Computed values

HSE06@PBE gives Al1 Ga2 P3 [I-4m2] (+2% biaxial strain parallel to (110), zero out-of-plane strain) a theoretical direct gap E_g,dir of 2.513 eV.
PBE0 predicts that ordered Cd0.5Zn0.5Sc2O4 [F-43m] has a theoretical direct gap E_g,dir of 5.534 eV.
DFT-HSE06 predicts that ordered Zr0.5Ti0.5O2 [P21/m] has a theoretical direct gap E_g,dir of 4.577 eV. Measurements on Zr0.5Ti0.5O2 (alloy, Pbcn) find a band gap of 3.65 eV (diffuse reflectance at room temperature).
DFT-r2SCAN gives ordered Mg0.5Zn0.5O [Cm] a theoretical direct gap E_g,dir of 2.300 eV. In experiments on Mg0.5Zn0.5O (alloy, P63mc), the band gap is 4.5 eV (film).